At the r2SCAN+U shifted to the HSE06 gap level, trigonal Sr3CoRu2O9 [P-3m1, trigonal] shows a refractive index at long wavelengths of 2.71, an electronic permittivity of 7.33, a refractive index at 589 nm of 3.62, a birefringence at long wavelengths of 0.012, a birefringence at 589 nm of 0.032 and an onset of direct absorption at 1 per μm of 1.94 eV.

At the r2SCAN shifted to the HSE06 gap level, triclinic Sr3Al4O9 [P-1, triclinic] shows a refractive index at long wavelengths of 1.65, an electronic permittivity of 2.72, a refractive index at 589 nm of 1.67, a birefringence at long wavelengths of 0.011, a birefringence at 589 nm of 0.012 and a Abbe number of 56.

According to r2SCAN+rVV10 shifted to the HSE06 gap, tetragonal Ho4RuBr5 [P42/nnm, tetragonal] has a refractive index at long wavelengths of 2.96, an electronic permittivity of 8.74, a refractive index at 589 nm of 2.66, a birefringence at long wavelengths of 0.090, a birefringence at 589 nm of 0.083 and an onset of direct absorption at 1 per μm of 0.96 eV.

At the r2SCAN+U shifted to the HSE06 gap level, triclinic Co(SO4)F [P-1, triclinic] shows a refractive index at long wavelengths of 1.90, an electronic permittivity of 3.61, a refractive index at 589 nm of 2.05, a birefringence at long wavelengths of 0.144, a birefringence at 589 nm of 0.223 and an onset of direct absorption at 1 per μm of 2.87 eV.

According to r2SCAN shifted to the HSE06 gap, trigonal RbK2DyV2O8 [P-3m1, trigonal] has a refractive index at long wavelengths of 1.82, an electronic permittivity of 3.33, a refractive index at 589 nm of 1.86, a birefringence at long wavelengths of 0.065, a birefringence at 589 nm of 0.069 and a Abbe number of 30.

At the r2SCAN shifted to the HSE06 gap level, monoclinic rubidium aluminum sulfate (RbAl(SO4)2) [C2/m, monoclinic] shows a refractive index at long wavelengths of 1.55, an electronic permittivity of 2.40, a refractive index at 589 nm of 1.56, a birefringence at long wavelengths of 0.018, a birefringence at 589 nm of 0.019 and a Abbe number of 92.

In the lab, (NH4)2BeF4 (Pnma) shows a refractive index of 1.397 (powder, at 589 nm, least principal value, grain immersion in white light). According to r2SCAN+rVV10 shifted to the HSE06 gap, orthorhombic (NH4)2BeF4 [Pnma, orthorhombic] has a refractive index at long wavelengths of 1.40, an electronic permittivity of 1.97, a refractive index at 589 nm of 1.41, a birefringence at long wavelengths of 0.016, a birefringence at 589 nm of 0.016 and a Abbe number of 120.

At the r2SCAN+rVV10 shifted to the HSE06 gap level, C10H5IO3 [P-1] shows a refractive index at long wavelengths of 1.96, an electronic permittivity of 3.82, a refractive index at 589 nm of 2.06, a birefringence at long wavelengths of 0.574, a birefringence at 589 nm of 0.699 and a Abbe number of 10.

At the r2SCAN shifted to the HSE06 gap level, orthorhombic RbPdAlF6 [Pnma, orthorhombic] shows a refractive index at long wavelengths of 1.50, an electronic permittivity of 2.24, a refractive index at 589 nm of 1.51, a birefringence at long wavelengths of 0.033, a birefringence at 589 nm of 0.043 and a Abbe number of 44.

At the r2SCAN shifted to the HSE06 gap level, orthorhombic TlLa3O6 [Cmc21, orthorhombic] shows a refractive index at long wavelengths of 2.08, an electronic permittivity of 4.34, a refractive index at 589 nm of 2.16, a birefringence at long wavelengths of 0.126, a birefringence at 589 nm of 0.153 and a Abbe number of 18.

At the r2SCAN shifted to the HSE06 gap+SOC level, monoclinic Rb2SrPbCl6 [P21/c, monoclinic] shows a refractive index at long wavelengths of 1.73, an electronic permittivity of 3.00, a refractive index at 589 nm of 1.77, a birefringence at long wavelengths of 0.008, a birefringence at 589 nm of 0.009 and a Abbe number of 26.

According to r2SCAN+U shifted to the HSE06 gap, monoclinic NaBa2Ni3O6 [C2/m, monoclinic] has a refractive index at long wavelengths of 2.19, an electronic permittivity of 4.81, a refractive index at 589 nm of 2.39, a birefringence at long wavelengths of 0.187, a birefringence at 589 nm of 0.293 and an onset of direct absorption at 1 per μm of 1.95 eV.

At the r2SCAN+rVV10 shifted to the HSE06 gap level, monoclinic Tl2CeS3 [C2/m, monoclinic] shows a refractive index at long wavelengths of 2.93, an electronic permittivity of 8.59, a refractive index at 589 nm of 3.29, a birefringence at long wavelengths of 0.088, a birefringence at 589 nm of 0.279 and an onset of direct absorption at 1 per μm of 1.41 eV.

According to r2SCAN+rVV10 shifted to the HSE06 gap, C12H10N2S2 [P21] has a refractive index at long wavelengths of 1.87, an electronic permittivity of 3.48, a refractive index at 589 nm of 1.94, a birefringence at long wavelengths of 0.126, a birefringence at 589 nm of 0.166 and a Abbe number of 15.

According to r2SCAN+rVV10 shifted to the HSE06 gap, triclinic C13H13F2IN2 [P-1, triclinic] has a refractive index at long wavelengths of 1.80, an electronic permittivity of 3.24, a refractive index at 589 nm of 1.85, a birefringence at long wavelengths of 0.384, a birefringence at 589 nm of 0.437 and a Abbe number of 22.

According to r2SCAN shifted to the HSE06 gap, monoclinic NaGaCr2O8 [C2/m, monoclinic] has a refractive index at long wavelengths of 2.07, an electronic permittivity of 4.27, a refractive index at 589 nm of 2.16, a birefringence at long wavelengths of 0.060, a birefringence at 589 nm of 0.065 and a Abbe number of 15.

At the r2SCAN+U+rVV10 shifted to the HSE06 gap level, triclinic TlAg2MoBr8 [P-1, triclinic] shows a refractive index at long wavelengths of 2.21, an electronic permittivity of 4.90, a refractive index at 589 nm of 2.30, a birefringence at long wavelengths of 0.124, a birefringence at 589 nm of 0.158 and an onset of direct absorption at 1 per μm of 1.53 eV.

According to r2SCAN shifted to the HSE06 gap+SOC, Ba2PbB6O12 [R-3] has a refractive index at long wavelengths of 1.72, an electronic permittivity of 2.97, a refractive index at 589 nm of 1.75, a birefringence at long wavelengths of 0.075, a birefringence at 589 nm of 0.079 and a Abbe number of 41.

At the r2SCAN shifted to the HSE06 gap level, monoclinic Zn2InRuO6 [C2/c, monoclinic] shows a refractive index at long wavelengths of 2.33, an electronic permittivity of 5.43, a refractive index at 589 nm of 2.55, a birefringence at long wavelengths of 0.221, a birefringence at 589 nm of 0.356 and an onset of direct absorption at 1 per μm of 2.44 eV.

According to r2SCAN+U+rVV10 shifted to the HSE06 gap, Ag3MoCl7 [Cm] has a refractive index at long wavelengths of 2.32, an electronic permittivity of 5.37, a refractive index at 589 nm of 1.55, a birefringence at long wavelengths of 0.316, a birefringence at 589 nm of 0.748 and an onset of direct absorption at 1 per μm of 1.20 eV.

According to r2SCAN+rVV10 shifted to the HSE06 gap, Al5Sb3Po3 [Pmm2] has a refractive index at long wavelengths of 3.14, an electronic permittivity of 9.83, a refractive index at 589 nm of 3.65, a birefringence at long wavelengths of 0.015, a birefringence at 589 nm of 0.300 and an onset of direct absorption at 1 per μm of 1.30 eV.

According to r2SCAN+rVV10 shifted to the HSE06 gap, monoclinic PdN2F2 [C2/m, monoclinic] has a refractive index at long wavelengths of 1.62, an electronic permittivity of 2.63, a refractive index at 589 nm of 1.66, a birefringence at long wavelengths of 0.213, a birefringence at 589 nm of 0.238 and a Abbe number of 18.

According to r2SCAN+U+rVV10 shifted to the HSE06 gap, monoclinic CsKVCl6 [Cm, monoclinic] has a refractive index at long wavelengths of 1.92, an electronic permittivity of 3.69, a refractive index at 589 nm of 2.05, a birefringence at long wavelengths of 0.049, a birefringence at 589 nm of 0.062 and an onset of direct absorption at 1 per μm of 2.51 eV.

According to r2SCAN+rVV10 shifted to the HSE06 gap, trigonal LiHgPaCl6 [P-31c, trigonal] has a refractive index at long wavelengths of 1.82, an electronic permittivity of 3.32, a refractive index at 589 nm of 1.99, a birefringence at long wavelengths of 0.046, a birefringence at 589 nm of 0.178 and an onset of direct absorption at 1 per μm of 2.30 eV.

According to r2SCAN shifted to the HSE06 gap, orthorhombic K6LiFe24S26Cl [Pmm2, orthorhombic] has a refractive index at long wavelengths of 2.73, an electronic permittivity of 7.46, a refractive index at 589 nm of 3.13, a birefringence at long wavelengths of 0.109, a birefringence at 589 nm of 0.578 and an onset of direct absorption at 1 per μm of 1.55 eV.

According to r2SCAN shifted to the HSE06 gap, Dy2Tc2O7 [Fd-3m] (remark: 4f levels left out) has a refractive index at long wavelengths of 2.28, an electronic permittivity of 5.20, a refractive index at 589 nm of 2.38, a Abbe number of 14, an onset of direct absorption at 1 per μm of 3.04 eV and a calculated onset above band gap of 0.17 eV.

At the r2SCAN shifted to the HSE06 gap level, monoclinic Na2InAcF8 [P2/m, monoclinic] shows a refractive index at long wavelengths of 1.48, an electronic permittivity of 2.18, a refractive index at 589 nm of 1.48, a birefringence at long wavelengths of 0.019, a birefringence at 589 nm of 0.020 and a Abbe number of 85.

According to r2SCAN shifted to the HSE06 gap, yaroshevskite (Cu9V4O18Cl2) has a refractive index at long wavelengths of 2.15, an electronic permittivity of 4.61, a refractive index at 589 nm of 2.26, a birefringence at long wavelengths of 0.180, a birefringence at 589 nm of 0.222 and an onset of direct absorption at 1 per μm of 2.74 eV.

According to r2SCAN shifted to the HSE06 gap, trigonal Cs3HoNb2O8 [P-3m1, trigonal] has a refractive index at long wavelengths of 1.80, an electronic permittivity of 3.26, a refractive index at 589 nm of 1.83, a birefringence at long wavelengths of 0.026, a birefringence at 589 nm of 0.027 and a Abbe number of 41.

When BeAl2O4 (Pnma) is measured, the refractive index is 1.74 (chrysoberyl, at 589 nm, mean index) and the size of the birefringence is 0.009 (chrysoberyl, single crystal, natural gem). According to r2SCAN shifted to the HSE06 gap, orthorhombic beryllium aluminate (BeAl2O4) [Pnma, orthorhombic] has a refractive index at long wavelengths of 1.69, an electronic permittivity of 2.86, a refractive index at 589 nm of 1.70, a birefringence at long wavelengths of 0.007, a birefringence at 589 nm of 0.007 and a Abbe number of 98.

According to r2SCAN+rVV10 shifted to the HSE06 gap, monoclinic niobium tetrabromide (NbBr4) [C2/m, monoclinic] has a refractive index at long wavelengths of 2.44, an electronic permittivity of 5.94, a refractive index at 589 nm of 2.75, a birefringence at long wavelengths of 0.410, a birefringence at 589 nm of 0.616 and an onset of direct absorption at 1 per μm of 2.32 eV.

According to r2SCAN+rVV10 shifted to the HSE06 gap, triclinic NaHg2GaCl4 [P1, triclinic] has a refractive index at long wavelengths of 1.99, an electronic permittivity of 3.97, a refractive index at 589 nm of 2.10, a birefringence at long wavelengths of 0.212, a birefringence at 589 nm of 0.322 and a Abbe number of 11.